We ran PBEsol on rhombohedral Co1 Fe7 (R-3m, no. 166) and found that its formation energy from the elements is 0.00 eV per atom.
We ran HISS on Ni3TeO6-type ScSbMn2O6 (remark: not the ground state) and found that its calculated band gap Eg is 4.58 eV.
When orthorhombic Hf2 Pd1 Si2 (Immm, no. 71) is calculated with SevenNet-0 (machine-learned potential), the lowest optical-branch frequency at the BZ center (negative for an imaginary mode) is 85.44 cm-1.
We ran r2SCAN on AgInCl4 (I-4) (at 3 GPa) and found that its lowest optical-branch frequency at the BZ center (negative for an imaginary mode) is 33.60 cm-1, its direction-averaged optical dielectric constant is 3.354 and its n∞ (orientational average) is 1.831.
We ran r²SCANh on monoclinic O6 Pb1 Sr2 Zr1 (Pm, no. 6) and found that its mean atomic volume is 18.9 Å^3/atom.
We ran r2SCAN on tetragonal Ag1 Ga1 Se4 Si1 (I-4, no. 82) (at the lattice parameters of AgInSiSe4) (remark: without LO-TO splitting) and found that its ω_max(Γ) is 396 cm-1.
When VRu2Si (Fm-3m) is calculated with LDA (remark: not the ground state), the total magnetic moment per atom is 0.16 μB/atom.
When orthorhombic Al3 In1 N3 P1 (Amm2, no. 38) is calculated with r2SCAN, the lowest optical-branch frequency at the BZ center (negative for an imaginary mode) is 67.51 cm-1.
When rhombohedral Be1 K2 P2 Rb2 (R3m, no. 160) is calculated with r2SCAN, the density is 2.215 g cm⁻³, the mean nearest-neighbor separation is 2.784 angstrom, the lattice parameter a is 5.701 angstrom, the cell parameter along the c axis is 25.58 angstrom, the average distance d_avg from Rb to the 4 nearest atoms is 3.450 angstrom and the average distance d_avg from K to the 4 nearest atoms is 3.443 angstrom.
We ran r²SCAN-L on orthorhombic B4 Nb3 (Immm, no. 71) and found that its mean atomic volume is 10.5 Å^3/atom. Measurements on it find a volume of 10.97 Å³/atom (diffraction).
When orthorhombic Au1 Cu2 Zn1 (Pmmm, no. 47) is calculated with PBEsol, the K0 is 154 GPa.
We ran PBEsol on Ag2La3In (P4/mmm) and found that its mean atomic volume is 27.4 Å^3/atom.
We ran r2SCAN on tetragonal Co2 Fe8 In1 Sn1 (I4/mmm, no. 139) and found that its formation energy from the elements is 0.08 eV per atom.
When Rb2AuBr3Cl (Amm2) is calculated with r2SCAN, the formation energy from the elements is -1.38 eV per atom.
We ran LAK on tetragonal Ir1 Ta2 Ti1 (P42/mmc, no. 131) and found that its mean atomic volume is 17.1 Å^3/atom.
We ran DD-PBE0 on hexagonal N (P63/mmc, no. 194) and found that its calculated band gap Eg is 14.47 eV. When N2 (Pa-3) is measured, the optical gap is 8.5 eV (film, 6 K, VUV absorption).
We ran LDA on cubic Ga1 Pd1 Pt1 Ti1 (F-43m, no. 216) and found that its density of states within about 0.2 eV of the Fermi energy is 0.784 states/eV per atom and its average band velocity magnitude at EF is 3.085 10⁵ m/s.
We ran mTASK on Cs2CdZn2O4 (C2/m) (remark: doubtful) and found that its harmonic average of the effective mass of holes over crystal directions is 2.091 m_0.
When Cs2TiBr4Cl2 (I4/mmm) is calculated with r²SCAN+D3(BJ)-ATM, the ε(0) is 6.5.
When BaS2 (Immm) is calculated with HSE06, the lowest optical-branch frequency at the BZ center (negative for an imaginary mode) is 97.96 cm-1.
When LiSr2CuAs2 (P-6m2) is calculated with r2SCAN, the mean atomic volume is 22.9 Å^3/atom.
When tetragonal Al2 In1 La1 N4 (I-4, no. 82) is calculated with PBEsol, the elastic constant C33 is 113.2 GPa, the elastic constant C44 is 83.39 GPa, the Poisson's ratio from the Hill-averaged bulk and shear moduli is 0.355, the polycrystalline longitudinal elastic wave velocity vl is 5.619 km s⁻¹, the transverse wave speed cT in a polycrystalline solid is 2.663 km s⁻¹ and the Debye characteristic temperature from elastic data is 373.0 K.
We ran MACE-MPA-0 (machine-learned potential) on La4Si3GeO14 (Pm) (remark: without LO-TO splitting) and found that its ω_max(Γ) is 963 cm-1.
When RbWF6 (R-3) (on the lattice of RbCrF6) is calculated with r²SCAN+SOC (remark: doubtful: the cells may be in different spin or electronic states, so their differences needn't come from the stated change), the density of states within about 0.2 eV of the Fermi energy is 1.328 states/eV per atom.